First-principles data

rVV10 run on TlCdFI2 (space group P21/m), on the lattice of TlCdFBr2 (remark: without LO-TO splitting) finished: highest-frequency Γ mode without LO–TO splitting = 322 cm^-1
PET-OMAD-S (machine-learned potential) run on rhombohedral Ga4ZnP4S (space group R3m, #160) finished: volume = 20 A^3/atom
LDA run on hexagonal RhTi2C (space group P6_3/mmc, #194) finished: volume = 12 A^3/atom
PBEsol+D3(BJ) run on Cs3KAu2AsP (space group Pm) finished: formation enthalpy = -0.5 eV atom⁻¹
PBEsol run on monoclinic SnGeSi2O8 (space group P2/m, #10) finished: static k value = 13
PBEsol run on orthorhombic TaNbZr2N4 (space group Pmm2, #25) finished: calculated band gap = 0.0 eV
r2SCAN run on zinc-blende GaAs (space group F-43m) finished: κ_l,avg (300 K) = 44.05 W/m-K, average lattice thermal conductivity of the isotopically pure crystal at 300 K = 45.20 W/m-K; vs expt.: thermal conductivity = 46 W/(m K) (typical value)
PBEsol run on tetragonal AgTiHf (space group P4/nmm, #129) finished: volume = 18 A^3/atom
LDA (VWN) run on tetragonal ordered Zr2.5Ti0.5Sn (space group I4/mmm, #139), shear strain of +4.5% between the [001] and [110] directions finished: average DOS within approximately ±0.2 eV of the Fermi level = 1.359 states/eV per atom
r2SCAN run on orthorhombic PtGe finished: formation enthalpy = -0.5 eV atom⁻¹; vs expt.: formation enthalpy = -90.79 kJ/mol (direct synthesis calorimetry)
r2SCAN+D3(BJ) run on Sr2PdAg (space group R3m) finished: formation enthalpy = -0.3 eV atom⁻¹
PBEsol run on hexagonal AuTi4AsO2 (space group P-6m2, #187) (remark: without LO-TO splitting) finished: highest-frequency Γ mode without LO–TO splitting = 487 cm^-1